Computed values

According to r2SCAN, LiNbO3-type zinc metagermanate has a volume of 9.5 Å³/atom.
At the r2SCAN level, IrCu63 (Fm-3m, No. 225) (spin polarization neglected) shows a volume of 11.5 Å³/atom.
According to r2SCAN, Li7Pb2 (P-3m1) has a volume of 18.5 Å³/atom. In experiments on Li7Pb2 (P-3m1), the volume is 18.66 Å³/atom (diffraction).
At the r2SCAN+rVV10 level, CuHg2AlTe4 (Pmn2_1, No. 31) shows a volume of 30.6 Å³/atom.
At the r2SCAN level, NbMoB (Cmcm, No. 63) shows a volume of 12.9 Å³/atom.
At the r2SCAN level, MgRu2P (Fm-3m, No. 225) shows a volume of 12.8 Å³/atom.
At the r2SCAN+rVV10 level, TiTaRe2 (Fm-3m) shows a volume of 15.5 Å³/atom.
According to HSE06, stannite CuZn2InS4 (I-42m) has a volume of 20.7 Å³/atom.
According to r2SCAN, HfVAs (Pnma, No. 62) has a volume of 16.1 Å³/atom.
At the r2SCAN level, Sc6IrO12 (R-3) shows a volume of 11.3 Å³/atom.
At the r2SCAN level, PdSO4 (C2/c) shows a volume of 14.2 Å³/atom.
According to r2SCAN+rVV10, SmAg3Se3 (R-3, No. 148) has a volume of 23.6 Å³/atom.
At the r2SCAN level, Sr3Ag3Cd2 (Cmcm) shows a volume of 28.6 Å³/atom.
According to r2SCAN+rVV10, titanium monosulfide (P-6m2, No. 187) has a volume of 14.7 Å³/atom. In the lab, TiS (R-3m) shows a volume of 14.86 Å³/atom (diffraction).
According to r2SCAN, Y6Al2SiS14 (P3, No. 143) has a volume of 21.0 Å³/atom.
At the r2SCAN level, Mn12Ge5 (R32) shows a volume of 14.7 Å³/atom.
At the r2SCAN level, Ag3GeO4 (P-43n, No. 218) shows a volume of 13.7 Å³/atom.
At the r2SCAN+rVV10 level, brownmillerite barium indate shows a volume of 16.9 Å³/atom. Experiment gives Ba2In2O5 (Ima2) a volume of 16.97 Å³/atom (diffraction).
At the r2SCAN+rVV10 level, Sr3Nb4O12 (Im-3) shows a volume of 13.3 Å³/atom.
At the r2SCAN level, Sc2PtGe (P2_1/m, No. 11) shows a volume of 19.1 Å³/atom.
At the r2SCAN+U level, PrVO3 (P2_1/c, No. 14) shows a volume of 12.0 Å³/atom. In the lab, PrVO3 (Pm-3m) shows a volume of 11.77 Å³/atom (diffraction).
According to r2SCAN+U, CuMnTe4O10 (P42/nbc) has a volume of 15.4 Å³/atom.
At the r2SCAN+U level, YBiFe6(BO3)8 (P2, No. 3) shows a volume of 10.1 Å³/atom.
At the r2SCAN level, Sr2Ho3Te6 (C2/m, No. 12) shows a volume of 34.9 Å³/atom.